derived from HSE06, and from the study of doping limits (r²SCAN, against HSE06's band edges) predicts that CuMgInTe3 (Cm) has a Fermi energy range ΔEF between the two doping limits of 0.72 eV. r²SCAN+rVV10 predicts that ScZrN2 (R-3m) has an average volume per atom of 11.6 Å^3/atom. r2SCAN gives the (31-2) surface of Ta2V3C4 (C2/m) an electron work function of 3.95 eV. the study of a defect (r²SCAN, against HSE06's band edges) predicts that a Ru_V center in tetragonal lanthanum vanadate (I41/amd) has a formation energy of the defect with the Fermi level at mid-gap, under growth conditions that favour it of 0.75 eV. r²SCAN+U gives La2MgMoO6 (P-1) a maximum local moment m_max of 1.07 Bohr magnetons, a magnetic polarization J of 0.00 T and an energetic preference for ferromagnetism over the lowest-lying alternative ordering of -6 meV per magnetic atom. r2SCAN gives the (001) facet of Ag2SiSe3 (P21/c) a surface energy γ of 0.18 J m⁻². r2SCAN gives Fe2Co3 (I4/mmm) a shear elastic modulus of 122 GPa and an elastic modulus of 304 GPa. PBEsol gives the (211) surface of NiGaAl (F-43m) (no spin) a surface energy γ of 1.48 J m⁻². r2SCAN predicts that V5Ge3B (P63/mcm) has a shear elastic modulus of 128 GPa and an elastic modulus of 292 GPa. r2SCAN predicts that olivine-type Mg2GeSe4 has a ρ of 4.33 g/cc, a formation energy with respect to competing phases of -14 meV atom⁻¹ and a cohesion energy of 3.48 eV per atom. r²SCAN+rVV10 gives the (-111) facet of C3H3O3N7 (P-1) a surface energy γ of 0.19 J m⁻². r2SCAN predicts that the (101) facet of Ni5SiB (P4/nbm) (NSP calculation) has an electron work function of 4.95 eV. r2SCAN gives ordered SrIn1.5Al0.5 (P3m1) a formation energy per atom of -0.53 eV per atom. the study of adsorption in HSE06 (starting from r²SCAN's structures) gives the (101) facet of inverse spinel zinc orthostannate (Imma) a HSE06 adsorption energy of OH of 1.23 eV. the study of adsorption in HSE06 (starting from r²SCAN's structures) predicts that the (110) facet of PtAu3Ga8 (Pm-3m) (remark: on one of two sides that nearly tie) has a HSE06 ΔE_ads(H) of -0.032 eV and a HSE06 adsorption energy difference E_ads(H) − E_ads(CO) of 0.90 eV. the study of a defect (r²SCAN, against HSE06's band edges) predicts that an Al_i center in SnSi2O6 (C2/c) has a formation energy of the defect with the Fermi level at mid-gap, under growth conditions that favour it of 2.08 eV and a formation energy of the interstitial with the Fermi level at midgap, referenced to the pure element of -2.01 eV. r2SCAN gives C6H5N3 (P21/m) a magnetic moment of 0.00 μB/atom. r2SCAN predicts that h-zirconium ruthenium phosphide (P-62m) has a ρ of 8.12 g/cc, a formation energy with respect to competing phases of 17 meV atom⁻¹, a cohesion energy of 6.33 eV per atom and a density of states at the Fermi level of 0.76 per eV per atom. r2SCAN gives CaPd4Au8 (I4/mmm) a magnetic moment of 0.00 μB/atom. PBEsol against the same mixture relaxed again gives Hf5TaN6 (C2/m) (compare: mixture) a PBEsol energy relative to the mixture of competing phases of 58 meV atom⁻¹. r2SCAN gives the (101) facet of YRhGa3Ge (I4mm) a surface energy γ of 1.17 J m⁻². r²SCAN+rVV10 predicts that Bi24TcAs7S48 (P1) has a formation energy per atom of -0.35 eV per atom. HSE06 predicts that HgCdAsCl (Pmma) has a calculated E_gap of 1.94 eV. r2SCAN gives the (210) facet of Ti6CN2 (P42/mnm) a surface energy γ of 2.49 J m⁻². r²SCAN+rVV10 gives Zn3BeO4 (I-42m) a formation energy per atom of -1.97 eV per atom. PBEsol gives the (114) facet of HfNbGe (I4/mmm) an electron work function of 4.13 eV. r2SCAN gives CuNbS2 (P63/mmc) a shear elastic modulus of 39 GPa and an elastic modulus of 104 GPa. r2SCAN gives FeZr24W7N48 (Cm) (remark: the magnetic order is undecided) a magnetic moment of 0.03 μB/atom. r²SCAN+rVV10 predicts that the (010) facet of Zr3O3N2 (Cmcm) has a surface energy γ of 1.35 J m⁻². r2SCAN gives rhombohedral bismuth(III) telluride an average volume per atom of 36.5 Å^3/atom. When Bi2Te3 (R-3m) is measured, the volume is 33.87 Å³/atom (diffraction). r²SCAN0 predicts that Sr16CrSi7O32 (P1) (remark: the magnetic order is undecided) has a magnetic moment of 0.04 μB/atom. r2SCAN predicts that VAs (Cmcm) has a formation energy per atom of -0.66 eV per atom.